Task: estimate the PBE+D3(BJ) result for 2H-SnS2 (+0.5% [1-100] uniaxial strain).
Answer: ⟨ε_⊥⟩ -0.134 %

Q: What does PBE give for ZnAl2Se4 (space group I-4) (-3% uniaxial strain along [001])?
A: The conduction-band effective mass is 0.19 m₀.

Q: What does PBE+D3(BJ) give for trigonal NbSeTe (space group P3m1)?
A: The electronic density of states near the Fermi level (within about 0.4 eV) is 0.753 states/eV per atom.

Q: What does HSE06@PBE give for rorisite (CaFCl) (space group P4/nmm) (at 10 GPa)?
A: The computed lowest direct bandgap is 7.045 eV.

Task: estimate the PBE+U result for GdCo8Zn3 (space group R3m).
Answer: atomic volume 13 Å³ per atom

Task: estimate the PBEsol result for orthorhombic Ga3PAsSb (space group Imm2) (remark: doubtful: the gap is so narrow that the bands may be inverted).
Answer: conduction-band effective mass 0.03 m₀

Task: estimate the revPBE result for MgCd3Se4 (space group Amm2) (-3% uniaxial strain along [100]).
Answer: atomic volume 30 Å³ per atom

Task: estimate the GFN1-xTB (tight binding) result for fcc Cu (ε = +3% along [111], all other strain components zero).
Answer: strain-induced change in total energy 3.694 meV atom⁻¹ and longitudinal stress in uniaxial tension (+) or compression (−) 2.579 GPa

Task: estimate the PET-OMat-S (machine-learned potential) result for wurtzite GaN (biaxial ε_∥ = +3.6%, (11-20) plane).
Answer: atomic volume 12 Å³ per atom
In the lab, unstrained GaN (P63mc) shows a volume of 11.52 Å³/atom (diffraction).

Q: What does PBE give for cubic CaTiO3 (space group Pm-3m) (lattice fixed to that of PbTiO3)?
A: The B_0 is 132 GPa.
Experiment gives CaTiO3 (Pnma) a bulk modulus of 171 GPa (high-pressure diffraction).

Q: What does r2SCAN give for a 2D slab of CrAsS4 (in-plane ε_xx = ε_yy = +0.75%) (remark: not the ground state)?
A: The E_vac − E_CBM is 5.5 eV.

Q: What does PET-OMAD-S (machine-learned potential) give for trigonal ZnSiN2 (space group P3m1)?
A: The enthalpy of formation is -0.6 eV atom⁻¹.

Q: What does r2SCAN give for fcc Ru?
A: The B_0 is 333 GPa.
As measured, Ru (P63/mmc) has a bulk modulus of 320.8 GPa (300 K).

Q: What does PET-OMat-S (machine-learned potential) give for orthorhombic HfWO5 (space group Pmn2_1) (remark: without LO-TO splitting)?
A: The highest optical phonon frequency at Γ is 921 cm^-1.

Task: estimate the PBEsol result for Ti2V2CN (space group C2/m) (+1% biaxial strain in the (001) plane).
Answer: atomic volume 12 Å³ per atom

Task: estimate the r2SCAN result for PdIn (space group Pm-3m).
Answer: single-crystal elastic constant C44 55.50 GPa, ν (Hill average) 0.381, polycrystalline longitudinal sound velocity 4.105 km/s, aggregate shear-wave velocity V_S 1.799 km/s and Debye characteristic temperature from elastic data 233.2 K

Q: What does PBEsol give for orthorhombic ordered Zr0.25Ti0.75Si (space group Pmmm) (+2% [100] uniaxial strain)?
A: The length of lattice vector a is 3.758 angstrom, the length of lattice vector b is 4.211 angstrom, the length of lattice vector c is 7.605 angstrom, the calculated density is 4.790 g/cm³, the average distance from each atom to its closest neighbor is 2.650 angstrom and the minimum first-shell distance around Ti is 2.620 angstrom.

Q: What does GLLB-SC give for rhombohedral In2O3 (biaxial ε_∥ = -2.4%, (0001) plane)?
A: The conduction-band effective mass is 0.24 m₀.
In experiments on unstrained In2O3 (cubic, Ia-3), the electron mass is 0.3 m_e.

Q: What does PBEsol give for monoclinic GeSi2 (space group Cm) (biaxially strained by +1.5% in the (001) plane, cell otherwise fixed)?
A: The strain-induced change in total energy is 5.626 meV atom⁻¹ and the average in-plane stress (σ_xx + σ_yy)/2 (tensile > 0) is 2.832 GPa.

Q: What does PW91 give for a sheet of In4TeS3 (+3% biaxial strain in its plane) (remark: doubtful)?
A: The VBM depth below vacuum is 5.7 eV.

Q: What does PBE give for tetragonal SnBi (space group I-4m2) (biaxial ε_∥ = +1.2%, (100) plane)?
A: The wavenumber of the lowest-lying optical phonon at the Brillouin zone centre (negative if imaginary) is 37.26 cm^-1.

Q: What does HSE06@PBE give for Be2GaN2Cl (space group P-6m2)?
A: The computed lowest direct bandgap is 2.419 eV.

Task: estimate the PBE result for triclinic Li2CoTiO4 (space group P1) (P1 atomic arrangement) (remark: not the ground state).
Answer: enthalpy of formation -2.1 eV atom⁻¹

Q: What does PET-MAD-S 1.6 (machine-learned potential) give for cubic AuAg2Sn (space group Fm-3m) (remark: doubtful: the cell is unstable against strain in DFT)?
A: The single-crystal elastic constant C11 is 75.59 GPa, the single-crystal elastic constant C12 is 92.49 GPa and the single-crystal elastic constant C44 is 35.43 GPa.

Q: What does B3LYP give for cubic WO3 (space group Pm-3m) (-2% [110] uniaxial strain)?
A: The computed band gap E_g is 2.0 eV.
In experiments on WO3 (P21/c), the band gap is 2.7 eV (n-type).

Task: estimate the r²SCAN+D3(BJ) result for rhombohedral Ga5AlN6 (space group R3) (-0.5% [0001] uniaxial strain).
Answer: m_h* (harmonic average over directions) 0.501 m₀

Task: estimate the PBE result for tetragonal K2SnCl6 (biaxial ε_∥ = +3.6%, (001) plane).
Answer: atomic volume 32 Å³ per atom
In the lab, unstrained K2SnCl6 (P4/mnc) shows a volume of 27.61 Å³/atom (diffraction).

Task: estimate the r2SCAN result for hexagonal NbP (space group P-6m2) (biaxially strained by -2.25% in the (10-10) plane, cell otherwise fixed).
Answer: average distance from each atom to its closest neighbor 2.499 angstrom, minimum first-shell distance around Nb 2.499 angstrom and distance from Nb to its farthest first-shell neighbor 2.506 angstrom

Q: What does PBEsol give for monoclinic SnHf2O6 (space group C2)?
A: The modulus of rigidity (Hill average) is 7.97 GPa, the VRH Young's modulus is 14.34 GPa, the ν (Hill average) is -0.101, the polycrystalline longitudinal sound velocity is 1.792 km/s and the aggregate shear-wave velocity V_S is 1.324 km/s.

Q: What does r2SCAN give for HfNbAlC (space group P-3m1)?
A: The electronic density of states near the Fermi level (within about 0.2 eV) is 0.322 states/eV per atom.

Q: What does PBE give for rhombohedral BiRuO3 (space group R3c)?
A: The atomic volume is 12 Å³ per atom.

Q: What does rev-vdW-DF2 give for tetragonal ordered Cd0.5Zn0.5GeO2 (space group P4mm) (at p = 3 GPa)?
A: The length of lattice vector a is 3.889 angstrom, the length of lattice vector c is 14.19 angstrom, the calculated density is 5.987 g/cm³, the average distance from each atom to its closest neighbor is 2.107 angstrom and the average Ge-site bond length (4 nearest neighbors) is 2.158 angstrom.